Calculated properties

LuInGa2O6 [R3] was studied in revPBE, where its calculated electronic band gap equals 2.05 eV.
Sr2RuPbO6 [P4/mmm, tetragonal] was studied in DFT-PBEsol, where its density of states within about 0.2 eV of the Fermi energy equals 0.304 states/eV per atom and its spin polarisation near the Fermi level equals -73.50 %.
Within DFT-PBEsol, IrCu [Pm-3m, cubic] is found to have a density of states within about 0.2 eV of the Fermi energy of 1.749 states/eV per atom, an average band velocity magnitude at EF of 3.138 10⁵ m/s and a total energy with respect to the P-1 structure of -163.2 meV/atom.
Cd4SeSTe2 [P2/m] was studied in DFT-r2SCAN (remark: doubtful: it includes the strain energy of another functional's geometry), where its formation energy per atom equals -0.50 eV per atom.
Cu2InScO4 [P-3m1, trigonal] was studied in DFT-r2SCAN, where its K0 equals 145 GPa.
Within DFT-PBE, Sc2In2AlN5 [R3m] (-1.2% biaxial strain in the (0001) plane) is found to have a calculated Eg (direct) of 1.506 eV.
Within rev-vdW-DF2, NiCu2Al [Cmmm, orthorhombic] is found to have a calculated electronic band gap of 0.00 eV.
Within DFT-PBE, ScTa2V [Pmm2, orthorhombic] is found to have a volume of 18.2 Å³/atom.
Within DFT-r2SCAN, B2NAs [P3m1, trigonal] (in the unit cell of B2NP) is found to have a density of states within about 0.2 eV of the Fermi energy of 0.197 states/eV per atom.
Within DFT-PBE, Pb2FeNbO6 [P4/mmm, tetragonal] ((001) in-plane biaxial strain of +2.4%, no out-of-plane cell relaxation) (remark: not the ground state) is found to have an avg. NN distance rNN of 2.159 Å, a shortest Pb–neighbor distance in the first coordination shell of 2.715 Å and a maximum distance from Pb to its first-shell neighbors of 3.085 Å.
Pb2HfTiO6 [P4/mmm, tetragonal] (at p = 6 GPa) was studied in SevenNet-0 (machine-learned potential), where its volume equals 13.1 Å³/atom.
HfO2 [P42/nmc] was studied in revPBE, where its formation energy per atom equals -3.33 eV per atom. Experiment gives HfO2 (hafnia) a formation enthalpy of -1113 kJ/mol (298.15 K).
Within DFT-PBE, YLuSi2O7 [C2, monoclinic] (+1.6% [001] uniaxial strain) is found to have a calculated Eg (direct) of 4.911 eV.
Within DFT-PBEsol, ZrTiVSi3 [Amm2, orthorhombic] ([001]–[010] shear strain: +1.5%) is found to have a calculated electronic band gap of 0.00 eV.
Within PBE+SOC, Cu2InGaS4 [I-4, tetragonal] is found to have a calculated electronic band gap of 0.29 eV.
Within DFT-PBE, WGeSi [I4mm] is found to have a density of states within about 0.2 eV of the Fermi energy of 0.177 states/eV per atom and an average band velocity magnitude at EF of 4.779 10⁵ m/s.
A two-dimensional structure of Ge2SSe was studied in PBE0@PBE, where its conduction band minimum below the vacuum level equals 2.79 eV.
Within GFN1-xTB (tight binding), ZrTi3O8 [C222, orthorhombic] ((010)-plane biaxial strain: +1.6%) (remark: doubtful) is found to have a conduction-band effective mass of 1.31 m_0.
Within MACE-MPA-0 (machine-learned potential), B2 nickel monoaluminide is found to have a volume of 12.0 Å³/atom. In the lab, NiAl (Pm-3m) shows a volume of 11.96 Å³/atom (diffraction).
Within SevenNet-l3i5 (machine-learned potential), FePtNi2 [Pmm2, orthorhombic] (-0.75% [100] uniaxial strain) is found to have a volume of 12.4 Å³/atom.
B13Ge2 [R-3m] was studied in PET-OMAD-S (machine-learned potential), where its volume equals 9.3 Å³/atom.
Within PET-OMat-S (machine-learned potential), B2 HfRu [Pm-3m] is found to have a volume of 17.0 Å³/atom. Measurements on HfRu (Pm-3m) find a volume of 16.77 Å³/atom (diffraction).
hcp platinum was studied in WC, where its density of states within about 0.2 eV of the Fermi energy equals 1.855 states/eV per atom and its average band velocity magnitude at EF equals 3.821 10⁵ m/s.
RhCo6Ni5 [P3m1, trigonal] (-0.8% [0001] uniaxial strain) was studied in DFT-PBE, where its average transverse strain equals 0.196 %.
Ba2TiSnO6 [P4/mmm, tetragonal] (+2% [100] uniaxial strain) was studied in rigid-ion Morse (force field), where its elastic strain energy equals 3.930 meV/atom and its uniaxial stress (+ tensile, − compressive) equals 4.624 GPa.
Within PET-MAD-S 1.6 (machine-learned potential), In6GaSb2As5 [R3m, rhombohedral] (remark: without LO-TO splitting) is found to have a highest-frequency Γ mode without LO–TO splitting of 252 1/cm.
Within PBE+D3(BJ), ZrNbSe4 [P-3m1, trigonal] is found to have an out-of-plane (c-axis) ρλ product of 249.5 10⁻¹⁶ Ω m².
Within DFT-PBE, a two-dimensional structure of PtSe2 (platinum diselenide) is found to have a lattice parameter a of 3.745 Å, an avg. NN distance rNN of 2.529 Å and an out-of-plane distance between the outermost atoms of 2.623 Å.
MgCuP [Pnma] (+2% biaxial strain in the (100) plane) was studied in DFT-PBEsol, where its volume equals 14.9 Å³/atom.
rock-salt SnTe [Fm-3m] (+2% biaxial strain in the (001) plane) was studied in MACE-MPA-0 (machine-learned potential), where its volume equals 33.9 Å³/atom. Experiment gives unstrained SnTe (Fm-3m) a volume of 31.11 Å³/atom (diffraction).
Within PET-OMAD-S (machine-learned potential), rutile titanium dioxide [P42/mnm, tetragonal] (+1.2% [001] uniaxial strain) is found to have an elastic strain energy of 1.603 meV/atom and a uniaxial stress (+ tensile, − compressive) of 4.213 GPa.
Within DFT-PBEsol, Ni3Fe2S2 [R-3m, rhombohedral] is found to have a volume of 12.6 Å³/atom.